DFT results

BaCuAsS4 (I-4), neutral As-on-Cu antisite, 28-atom cell, from the pure elements by PBEsol → energy of formation 0.66 eV
Ti$_3$Se$_4$ (P6$_3$/m) by GFN1-xTB (tight binding) → mean density of states in a window of roughly ±0.4 eV centred on E$_F$ 2.852 states/eV per atom
GaAl$_2$Te$_3$ (C2/m) by rVV10 → hole effective mass m$_h$* harmonically averaged over directions 0.312 m₀, modulus of rigidity (Hill average) 13.76 GPa, VRH Young's modulus 34.64 GPa, VRH Poisson's ratio 0.259
CdSnO3 (Pnma) by r2SCAN → cell volume per atom 12.1 Å³/atom
PtCuGa$_4$ (101) surface (P4/mmm), d$_{slab}$ = 13.5 Å by r²SCAN+SOC → WF 4.41 eV
BaZn$_2$InSn, (100) surface slab, approximately 9 Å thick, indexed in the ordered unit cell, with Tl on the outermost In sites by r2SCAN (remark: doubtful) → mean density of states in a window of roughly ±0.2 eV centred on E$_F$ 0.383 states/eV per atom
In2Ga2S5Se (C2), (100) surface, 13.9 Å film by LDA (remark: doubtful: the cells may differ in a second way, such as a distortion that only some of them made, so their differences needn't come from the stated change) → theoretical bandgap energy 0.69 eV
4H-silicon carbide (P6$_3$mc), Sn atom occupying a C lattice site (site 2 of 2), 1 in every 36 substituted by LDA (remark: doubtful: it includes the strain energy of another functional's geometry) → substitutional energy 7.61 eV
CaAg$_2$S$_2$ (P-3m1) by HSE06 → theoretical bandgap energy 1.84 eV
Ca2Ag2Al5Ga (Amm2) by PBEsol → ΔH$_f$ -0.33 eV/atom
La$_4$Ge$_3$ (I-43d) by r2SCAN → a-axis length 9.395 angstrom [experiment: a = 9.356 Å]
ordered Mg$_{0.2}$Hg$_{0.4}$Zn$_{0.4}$Se (100) surface (I-4m2), d$_{slab}$ = 8.3 Å by HSE06 → γ$_{surf}$ 0.28 J/m^2
Cu2MoO5 (C2/m) by vdW-DF-C09 → magnetic moment 0.06 μ_B/atom
Ag2Al (Cm), (010) surface, 7.3 Å film by PBEsol (remark: doubtful) → mean density of states in a window of roughly ±0.2 eV centred on E$_F$ 0.295 states/eV per atom
SrLaAgSeTe2 (Cmcm) by BLYP → theoretical maximum bandgap in the neighbourhood of the Fermi energy 1.243 eV, theoretical ε(lowest unoccupied) − ε(highest occupied) 1.243 eV
Sn3S4Se2, sheet by r2SCAN → EA 5.18 eV
indium vanadate, (001) surface slab, approximately 7 Å thick, with S on the outermost O sites by r2SCAN → mean density of states in a window of roughly ±0.2 eV centred on E$_F$ 0.279 states/eV per atom, spin polarization ratio near the Fermi energy 70.49 %, largest on-site spin moment 1.195 μB
Co$_3$Rh$_5$Zn$_4$B$_4$ (P1) by HSE06 → theoretical bandgap energy 0.00 eV
Ag$_2$H$_2$F$_5$ (010) surface (Immm), d$_{slab}$ = 9.6 Å by PBEsol → γ$_{surf}$ 0.15 J/m^2
MgHgS2 (Cm) by SCAN+rVV10 → electron band mass 0.19 m₀
Pd3Se (Cmcm), (110) surface, 13.6 Å film by r²SCAN-L (remark: doubtful: it includes the strain energy of another functional's geometry) → γ$_{surf}$ 1.01 J/m^2
SrThBr$_6$ (Pmma), free-standing 2D crystal, N = 2 layers by rev-vdW-DF2 → EA 4.35 eV
Ca$_2$Y$_3$S$_6$ (C2/m), Cl atom occupying a S lattice site (site 2 of 2), 1 in every 18 substituted by PBEsol → substitutional energy 0.57 eV
Ti$_4$Ni$_2$Al$_5$ (P2/m) by PBEsol → ΔH$_f$ -0.43 eV/atom
Pt$_2$Au$_2$Cu$_3$ (001) surface (P-1), d$_{slab}$ = 12.3 Å by r2SCAN → WF 5.13 eV
dizirconium silicide (I4/mcm), Co atom occupying a Si lattice site, 1 in every 8 substituted by r2SCAN → substitutional energy 2.62 eV
Ti$_2$MoSi$_2$ (P4/mbm), neutral Ti-on-Mo antisite, 40-site supercell, all Δμ = 0 relative to the elemental phases by PET-OMat-S (machine-learned potential) → energy of formation -0.22 eV
TaRuB (Pmma), neutral missing Ru atom (3-fold site), 36-site supercell, all Δμ = 0 relative to the elemental phases by HSE06 (remark: doubtful: it includes the strain energy of another functional's geometry) → energy of formation 2.79 eV
Hf$_4$ZnC$_2$Sb (P-6m2) by r2SCAN → mean density of states in a window of roughly ±0.4 eV centred on E$_F$ 0.444 states/eV per atom
RbAgS3 (C2/c), (001) surface, 14.0 Å film by HSE06 → EA 2.50 eV
Ta$_{11}$TiAl$_3$C$_9$ (Cm), near configuration by r²SCAN+SOC → mean density of states in a window of roughly ±0.4 eV centred on E$_F$ 0.274 states/eV per atom
Rb$_2$KAg$_3$Sb$_2$ (R-3m), neutral Rb-on-K antisite, 32-site supercell, all Δμ = 0 relative to the elemental phases by LDA → energy of formation -0.15 eV